DFT results

* Ba3Lu4O9 in R3: HSE06 hybrid DFT theoretical smallest direct band-gap energy Eg,dir 5.00 eV, theoretical Eg^SOC 4.96 eV [observed: band gap 5.64 eV (powder, diffuse reflectance)]
* γ-tellurium dioxide: HSE06 hybrid DFT theoretical smallest direct band-gap energy Eg,dir 4.58 eV, ρ_calc 5.37 g/cm^3, formation energy ΔEcp relative to the most competing phases 11 meV atom⁻¹ [observed: TeO2 (alpha-TeO2 (paratellurite), P41212): smallest direct gap 3.79 eV (powder, diffuse reflectance spectroscopy); TeO2 (paratellurite, P41212): density 5.9 g/cm³ (single crystal, 293 K)]
* schmitterite (uranyl tellurite): HSE06+D3 theoretical smallest direct band-gap energy Eg,dir 4.00 eV, theoretical Eg^SOC 3.73 eV, ρ_calc 7.11 g/cm^3, formation energy ΔEcp relative to the most competing phases -54 meV atom⁻¹ [observed: density 6.878 g/cm³ (schmitterite)]
* Sb2Te2S in R-3m: HSE06+D3 theoretical smallest direct band-gap energy Eg,dir 0.14 eV, theoretical Eg^SOC 0.26 eV, ρ_calc 6.40 g/cm^3, formation energy ΔEcp relative to the most competing phases 3 meV atom⁻¹